Simulation summary

compound; symmetry; case; functional; remark; result; experiment
Au2CdI4; I-42m; cell parameters taken from Ag2CdI4; HSE; -; calculated minimum direct band gap 1.894 eV; -
Ag2InAlSe4; I-4; -; rSCAN; doubtful: it includes the strain energy of another functional's geometry; formation energy from the elements -0.64 eV atom⁻¹; -
SnPbSi; P-3m1; -; r²SCAN; -; formation energy from the elements 0.35 eV atom⁻¹; -
CaCu2GaSi; I4mm; -; r²SCAN; -; "crystal density 5.233 g/cc; average distance from each atom to its closest neighbor 2.534 Å; a-axis length 4.127 Å; c 9.875 Å; avg. NN distance at the Cu site (4 neighbors) 2.404 Å"; -
CdI2-type titanium ditelluride; -; sheared by +4.5% between the [1-100] and [0001] axes; optB86b-vdW; -; calculated E_gap 0.00 eV; unstrained TiTe2 (P-3m1): band gap 0 eV (metallic, no gap)
In3AsSb2; P3m1; -; r²SCAN; -; "D(E) averaged from about 0.2 eV below to about 0.2 eV above E_F 0.029 states/eV per atom; VRH shear modulus G 23.81 GPa; VRH Young's modulus 61.19 GPa; elastic stiffness c11 83.32 GPa; elastic stiffness c12 31.20 GPa; elastic stiffness c13 26.73 GPa"; -
ZrSn2O6; P-31m; -; GGA-PBEsol; -; bulk modulus B 193 GPa; -
GaNbO4; I-4; -; HSE12; -; calculated minimum direct band gap 7.026 eV; -
NiMoO3; R-3; ε_biax = +2% in the (0001) plane; PET-OMat-S (machine-learned potential); doubtful: it relaxed to a cell whose proportions differ from the given one's by over 8%; volume 11.4 Å^3/atom; -
LaAlSeS; Pm; +0.8% biaxial strain in the (001) plane; HSE; -; calculated minimum direct band gap 1.377 eV; -
Na2YScSe3S; Pm; -; HSE; -; calculated E_gap 2.51 eV; -
In2GaB6; R-3m; -; SG4; -; volume 10.7 Å^3/atom; -
Ag4Pt2InAl; P-6m2; -; SG4; -; formation energy from the elements -0.16 eV atom⁻¹; -
Na2PdF3Br; Amm2; -; OFR2; doubtful: the gap is so narrow that the bands may be inverted; hole effective mass (harmonic mean over directions) 0.977 m₀; -
Be2Zn3Se4Te; R3m; -; r²SCAN+D4; -; volume 21.4 Å^3/atom; -
SrCaCdAsSb; Cmc21; -1% uniaxial strain along [100]; GGA-PBEsol; without LO-TO splitting; highest Γ-point phonon frequency 218 cm⁻¹; -
Pt2MgGa; P4/mmm; -; GGA-PBEsol; without LO-TO splitting; highest Γ-point phonon frequency 289 cm⁻¹; -
CdGePSb; I212121; -; HSE; -; electron effective mass m* 0.05 m₀; -
Ag2HgSnS2Se2; Fmm2; (001) plane strained biaxially by +2.4%, remaining dimensions unchanged; PET-OMAD-S (machine-learned potential); -; lowest optical-branch frequency at the BZ center (negative for an imaginary mode) 28.29 cm⁻¹; -
SnZrBr6; R-3; -; r²SCAN; doubtful; hole effective mass (harmonic mean over directions) 1.292 m₀; -
Al3PAsSb; Cm; -; GGA-PBEsol; without LO-TO splitting; highest Γ-point phonon frequency 413 cm⁻¹; -
Li2MgSnS4; P2/m; -; r²SCAN; -; formation energy from the elements -1.21 eV atom⁻¹; -
MgZn3Se4; P-43m; -; LDA; -; lowest optical-branch frequency at the BZ center (negative for an imaginary mode) 59.73 cm⁻¹; -
Ga6P3SbAs2; Cm; -; r²SCAN; -; "hole effective mass (harmonic mean over directions) 0.195 m₀; enthalpy of mixing ΔH_mix from the Cm end members Ga2PAs and Ga2PSb 13.98 meV per atom"; -